HSE06 hybrid DFT run on Ti₄ZnGe₇ (I-4m2, no. 119), point defect Si_Ge (site 3 of 5), 7.14% Si-doped finished: density of states within about 0.4 eV of the Fermi energy = 0.311 states/eV per atom
DFT (PBEsol) run on Zr₅Zn (110) (P4/mmm, no. 123), 8.9 Å slab finished: density of states within about 0.2 eV of the Fermi energy = 1.459 states/eV per atom
r2SCAN+SOC run on La₂PdAl₆ (10-10) (P-3m1, no. 164), 21.0 Å slab finished: density of states within about 0.2 eV of the Fermi energy = 0.546 states/eV per atom
MS1 run on BaCaCoN₂ (C2/m, no. 12), point defect S_N (5-fold site), 25% S-doped finished: density of states within about 0.4 eV of the Fermi energy = 0.202 states/eV per atom, near-EF spin polarization = 10.13 %, M_tot per cell = 2.999 μ_B, maximum local spin moment = 1.076 μ_B
DFT (PBEsol) run on Y₃NbRu₄ (P4/mmm, no. 123), point defect Ni_Ru (8-fold site), 1 in every 16 substituted finished: substitution energy E_sub = -0.41 eV
BEEF-vdW run on Cs3KHf4Te8 (R3m) finished: density of states within about 0.4 eV of the Fermi energy = 0.526 states/eV per atom, mixing enthalpy with respect to R3m KHfTe₂ and R3m CsHfTe₂ = 6.637 meV/atom
DD-r2SCANH run on skippenite (Bi2Se2Te) (R-3m), Ta substituting for Bi, 1 in 14 finished: calculated width of the largest electronic gap close to EF = 1.307 eV [experimental value: undoped Bi2Se2Te (alloy, R-3m): band gap 0.25 eV (ARPES at 10-80 K)]
DFT-LDA run on Cs₂InCrI₃Cl₃ (Fmm2, no. 42) finished: total magnetic moment per atom = 0.30 μB per atom
HISS run on Fe4Pd4Ni5, (100) film, about 9 Å thick (on the ordered crystal's own axes) finished: total magnetic moment per atom = 1.41 μB per atom
HSE06@PBE run on Cd₆S₅Te (100) (C2, no. 5), 12.6 Å slab finished: calculated lowest direct bandgap = 2.046 eV
DFT (PBEsol) run on Ba2HfSe4 (I4/mmm), (100) surface, 5.1 Å film finished: electron affinity (EA) = 3.15 eV
HSE06 hybrid DFT run on B₃N₂P (C222, no. 21), point defect C_N (site 3 of 3), 1 in every 8 substituted (remark: doubtful: it includes the strain energy of another functional's geometry) finished: substitution energy E_sub = 2.58 eV
Stillinger-Weber (force field) run on Cd₃ZnSTe₃ (R3m, no. 160) finished: cell volume per atom = 30.1 Å^3/atom
HSE06 hybrid DFT run on Cs₃RbBa₄As₂Sb₂ (I4mm, no. 107) finished: calculated energy band gap = 1.33 eV
PET-MAD-S 1.6 (machine-learned potential) run on Ba2ScPbO6 (Fm-3m), neutral C interstitial, 30-atom cell, from the pure elements finished: formation enthalpy = -3.46 eV
HSE12s run on MgCd2S3 (Cmc21) finished: calculated lowest direct bandgap = 3.007 eV
DFT (PBEsol) run on Ta₁₁Ru (Immm, no. 71) finished: density of states within about 0.4 eV of the Fermi energy = 1.043 states/eV per atom, G_Hill = 72.04 GPa, VRH-averaged elastic modulus E = 194.6 GPa, νH = 0.351, longitudinal sound velocity vl (polycrystalline) = 4.319 km s⁻¹, transverse elastic wave velocity in the polycrystal = 2.071 km s⁻¹
DFT (PBEsol) run on ScMo₂Al₂In₂ (Imm2, no. 44) finished: cell volume per atom = 18.0 Å^3/atom
HSE06 hybrid DFT run on AgCuNiSn (Ama2, no. 40), point defect Au_Cu, 1 in every 8 substituted finished: density of states within about 0.4 eV of the Fermi energy = 0.310 states/eV per atom
HSE06 hybrid DFT run on Zr₃TiNi₄Ge₄ (P-43m, no. 215) finished: theoretical density = 7.252 g/cm³, nearest-neighbor distance averaged over all atoms = 2.485 Å, a-axis length = 5.788 Å, mean nearest-neighbour (NN) distance of titanium for a coordination number of 4 = 2.442 Å, mean nearest-neighbour (NN) distance of zirconium for a coordination number of 4 = 2.528 Å
r2SCAN+rVV10 run on SnS (P21/m), P substituting for S, 1 in 16 finished: substitution energy E_sub = 1.70 eV
PET-OMAD-S (machine-learned potential) run on Rh₂Ga₅ (C2/c, no. 15) finished: cell volume per atom = 15.6 Å^3/atom
r2SCAN+D3(BJ) run on PtPS (P213), (001) surface, 11.6 Å film finished: electron affinity (EA) = 5.21 eV
DFT-LDA run on ordered Cr₃Sn₀.₇₅Si₀.₂₅ (Fm-3, no. 202) finished: density of states within about 0.4 eV of the Fermi energy = 0.921 states/eV per atom
DD-r2SCANH run on BaReF₆ (R-3m, no. 166), point defect Mn_Re, 1 in every 8 substituted finished: calculated energy separation between the highest filled and lowest empty states = 4.623 eV, M_tot per cell = 24 μ_B, maximum local spin moment = 2.760 μ_B
DFT (PBEsol) run on ordered Hf₂.₅Zr₀.₅Co₂ (P4/mmm, no. 123) finished: density of states within about 0.2 eV of the Fermi energy = 0.986 states/eV per atom, near-EF spin polarization = -14.10 %, G_Hill = 54.71 GPa, VRH-averaged elastic modulus E = 146.4 GPa, elastic stiffness c11 = 243.1 GPa, elastic stiffness c12 = 120.5 GPa
HSE06 hybrid DFT run on KNbO₃ (Amm2, no. 38), point defect Ru_Nb, 1 in every 8 substituted finished: substitution energy E_sub = 7.17 eV
r2SCAN meta-GGA run on ZrPd₂Sb (P6₃/mmc, no. 194), point defect Sb_Pd×, 32-atom cell, chemical potentials of the pure elements finished: formation enthalpy = 2.29 eV
PBEsol+D3 run on Ga₄AlN₃P₂ (100) (C2, no. 5), 3.8 Å slab finished: electron affinity (EA) = 4.61 eV
r2SCAN+rVV10 run on Hf₁₀Ge₇ (P-31m, no. 162), point defect V_Hf× (site 3 of 3), 34 atoms/cell finished: density of states within about 0.4 eV of the Fermi energy = 0.528 states/eV per atom
HSE06 hybrid DFT run on Mo₃Ag (Cmmm, no. 65) finished: density of states within about 0.4 eV of the Fermi energy = 0.513 states/eV per atom
SOGGA11 run on Y₅Sb₃ (P6₃/mcm, no. 193), point defect Lu_Y (15-fold site), 1 in every 20 substituted finished: density of states within about 0.4 eV of the Fermi energy = 0.818 states/eV per atom